DFT results

According to DFT-HSE06, KHgSnF7 (#163) has a calculated direct gap E_g^dir of 3.94 eV.

At the HSE (33% exact exchange) defect calculations level, GaP with Zn impurities at 10^18.5 cm⁻³, grown at 900 °C under conditions corresponding to 0.5 on a scale from anion-poor (0) to anion-rich (1) shows an acceptor binding energy of 0.0474 eV.

At the r2SCAN+rVV10 level, PbI2 (#160) shows an enthalpy of formation of -0.69 eV atom⁻¹. In experiments on PbI2 (P-3m1), the formation enthalpy is -167 kJ/mol.

According to DFT-r2SCAN, CeNi4In (#216) has a volumetric mass density of 9.33 g/cc, a decomposition energy ΔE_d (compound minus competing phases) of -4 meV/atom, an atomisation energy per atom of 4.51 eV atom⁻¹ and a N(E_F) of 1.10 per eV per atom.

According to r2SCAN+rVV10, PdTa2S6 (#12) has a mean atomic volume of 19.5 Å3/atom. When it is measured, the volume is 19.25 Å³/atom (diffraction).

According to r2SCAN+rVV10, the (001) surface plane of Na2Sc3Au4 (#139) has a surface energy of 0.29 J m-2.

At the DFT code and PySCF (periodic CASCI) level, Cs2NaInCl6:Cr³⁺ at 1 GPa shows a ²E energy above the ground state of 1.679 eV, a Franck–Condon excitation energy of the ⁴T_2 state of 1.423 eV and an emission transition energy of 1.068 eV.

At the r2SCAN+rVV10, against HSE06's band edges level, interstitial H (H(i)) in Re3Se4Br (#14) shows a donor ionisation energy (E_C − E_D) of 0.80 eV, an acceptor ionization energy of 1.34 eV and a deepest defect energy level (above the VBM or below the CBM, whichever is closer) of 0.80 eV.

At the r2SCAN+rVV10 level, AcIrGe (P4/nmm) shows a volumetric mass density of 11.30 g/cc, an atomisation energy per atom of 5.93 eV atom⁻¹ and a N(E_F) of 0.146 per eV per atom.

At the RPBE level, the (111) surface of NiB (Cmcm) shows a RPBE E_ad(OH) of -0.63 eV.

According to r2SCAN+rVV10, BaGa2SiTe6 (#15) (treated as non-magnetic) has a volumetric mass density of 5.07 g/cc and an atomisation energy per atom of 3.46 eV atom⁻¹.

According to DFT-r2SCAN, Sr3Zr2O7 (#139) has a rigidity modulus of 80 GPa and an elastic modulus (E) of 202 GPa.

At the DFT-r2SCAN level, CsIr2B2 (#139) shows a mean atomic volume of 20.7 Å3/atom.

According to our DFT code (PBE), Ag3Pd/Pd(111), 100 °C, 10000 Pa (remark: counted from water less hydrogen) has an energy of oxygen in the adsorbed state of 1.96 eV.

At the r2SCAN+rVV10 level, the (111) surface plane of BaOsO5 (#75) (remark: perhaps lowered by a distortion) shows a surface energy of 0.32 J m-2.

According to DFT-r2SCAN, LiBeN (#166) has an average surface energy of the equilibrium crystal shape of 0.57 J m-2, a Wulff area ratio A_{hkl}/A_total for the dominant form of 50 %, an ECS flatness of 2.05, a crystal elongation from the Wulff construction of 1, a Wulff shape sphericity Ψ of 0.78 and a formation energy at a particle size of 5 nm of -0.928 eV atom⁻¹.